Computed values

chromium thiobromide (CrSBr) (Pmmn)
functional: rVV10
largest on-site spin moment: 2.905 μ_B
lab value: ordered moment = 3.09 μB (for Cr, at 1.8 K, by neutron diffraction, on a powder)

Ga$_9$Fe$_2$Y$_3$ (C2/m)
functional: PBE
cell parameter a: 13.06 Å
length of lattice vector b: 9.459 Å
unit-cell edge length c: 4.233 Å
β (conventional cell): 108.7 deg

ordered PtSi$_{0.25}$Ge$_{0.75}$ (Pm), at 6 GPa
functional: PBE
volume: 16.0 Å^3/atom

V$_2$Ti$_6$Cs$_2$O$_{17}$ (C2/m)
functional: PBE+U
largest on-site spin moment: 1.050 μ_B

Pb$_3$Si (P3m1)
functional: PBEsol
volume: 34.9 Å^3/atom

Ga2B3N3P2 (Cm)
functional: PBE
average electron effective mass: 0.41 mₑ

Zn$_2$BaP$_2$ (P$\bar{3}$m1)
functional: LDA
formation energy from the elements: -0.68 eV per atom

ScCu2InO4 (C2/m)
functional: LDA+U
remark: doubtful
directional harmonic mean hole mass ⟨1/m$_h$*⟩⁻¹: 2.916 mₑ

mercury gallium sulfide (HgGa$_2$S$_4$) (Ama2)
functional: PBEsol
volume: 22.4 Å^3/atom
lab value: HgGa2S4 (I-4): volume = 22.21 Å³/atom (diffraction)

chalcopyrite magnesium silicon nitride, at 2.5 GPa
functional: HSE06@PBE
computed smallest valence-to-conduction band gap at the same k-point: 4.973 eV
lab value: MgSiN2 (Pna21): smallest direct gap = 6.35 eV (film, optical transmittance)

TaNb2B2 (P4/mbm), +1.5% biaxial strain in the (001) plane
functional: PET-OMAD-S (machine-learned potential)
volume: 12.7 Å^3/atom

Ti$_2$La$_2$O$_5$Te (P4/mmm)
functional: PBE
computed VBM–CBM gap: 0.00 eV

ordered Si$_{0.5}$Ge$_{0.5}$ (P$\bar{3}$m1)
functional: HSE06
remark: doubtful: the step to a band edge, which was taken from another method's bands, may not hold here
computed VBM–CBM gap: 0.76 eV
lab value: Si0.5Ge0.5 (alloy, amorphous): optical gap = 1.43 eV (film, hydrogenated a-Si,Ge:H, about 50 at.% Ge, magnetron sputtered, Tauc plot)

ZrTi3Si8 (Amm2), -1.5% uniaxial strain along [100]
functional: r2SCAN
cell parameter a: 7.069 Å
length of lattice vector b: 3.590 Å
unit-cell edge length c: 13.94 Å
density ρ: 4.313 g/cm3
average distance from each atom to its closest neighbor: 2.492 Å
minimum first-shell distance around Si: 2.354 Å

4H-carborundum (P6$_3$mc), +1% uniaxial strain along [0001]
functional: GW (G₀W₀@PBE)
computed VBM–CBM gap: 3.04 eV
lab value: unstrained SiC (4H, P63mc): band gap = 3.23 eV (indirect)

MoSeTe (P-3m1), +1% biaxial strain in the (0001) plane
functional: PBE+D3(BJ)
volume: 22.2 Å^3/atom

NiCo$_5$HfGe$_6$ (Cmm2), +2.25% uniaxial strain along [100]
functional: PBEsol
DOS within ~0.4 eV of E$_F$: 0.717 states/eV per atom
spin polarization around the Fermi energy: 1.97 %
largest on-site spin moment: 0.214 μ_B
strain energy: 4.834 meV/atom
uniaxial normal stress (compression negative): 5.433 GPa

AlPbS$_2$F (P4/mmm)
functional: r2SCAN
computed VBM–CBM gap: 0.65 eV

α-alane (aluminum trihydride), -1.6% biaxial strain in the (0001) plane
functional: PBE
unit-cell edge length c: 11.90 Å
density ρ: 1.485 g/cm3
average distance from each atom to its closest neighbor: 1.723 Å
minimum first-shell distance around Al: 1.723 Å
maximum first-shell bond length around aluminum: 1.723 Å
(0001) out-of-plane strain: 0.434 %
lab value: unstrained AlH3 (α, R-3c): a = 4.449, c = 11.804 Å, density = 1.477 g/cm³

ordered Mg$_{0.5}$Zn$_{0.5}$Sc$_2$O$_4$ (F$\bar{4}$3m)
functional: PBE
directional harmonic mean hole mass ⟨1/m$_h$*⟩⁻¹: 1.106 mₑ

cubic calcium difluoride
functional: B3LYP
computed VBM–CBM gap: 9.77 eV
lab value: band gap = 12.0 eV (approximate value)

ordered Y$_3$Ga$_{0.5}$Al$_{0.5}$C (P4/mmm)
functional: PET-OMat-S (machine-learned potential)
volume: 23.1 Å^3/atom

InGaAsN (I212121)
functional: PBE
density of states at the Fermi energy: 0.007 states/eV per atom

AlGa$_5$N$_6$ (Cm), +1.5% biaxial strain in the (100) plane
functional: PBEsol+D3(BJ)
computed VBM–CBM gap: 1.86 eV

Ge3C (R3m)
functional: LAK
remark: doubtful: it includes the strain energy of another functional's geometry
formation energy from the elements: 0.64 eV per atom

ReMoW$_2$S$_8$ (P3m1)
functional: PBE+D3(BJ)
formation energy from the elements: -0.83 eV per atom

PdLi$_2$O$_2$ (Immm), on the lattice of Li2CuO2
functional: PBEsol+U
computed VBM–CBM gap: 1.21 eV

Ta4Ag (I4/mmm), on the lattice of W4Ag
functional: PBEsol
computed VBM–CBM gap: 0.00 eV

antifluorite dilithium sulfide (Fm$\bar{3}$m), +1.2% biaxial strain in the (110) plane
functional: SevenNet-l3i5 (machine-learned potential)
volume: 15.9 Å^3/atom
lab value: unstrained Li2S (Fm-3m): volume = 15.62 Å³/atom (diffraction)

TaGeSi (Fdd2), +1.5% uniaxial strain along [100]
functional: r2SCAN
DOS within ~0.2 eV of E$_F$: 0.266 states/eV per atom
strain energy: 3.515 meV/atom
uniaxial normal stress (compression negative): 4.862 GPa

alpha-V2O5 (Pmmn)
functional: r2SCAN
directional harmonic mean hole mass ⟨1/m$_h$*⟩⁻¹: 2.581 mₑ

Fe$_6$Dy$_3$Si$_2$ (Im$\bar{3}$m)
functional: PBE
cell parameter a: 8.810 Å